Simulation summary

## rocksalt AsGd
DFT-PBEsol results
unit-cell parameter a: 5.806 Å
observed: a = 5.854 Å (diffraction)

## orthorhombic Au₃Y (space group Pmmn)
LAK results
unit-cell parameter a: 5.098 Å
b-axis length: 6.535 Å
c: 5.192 Å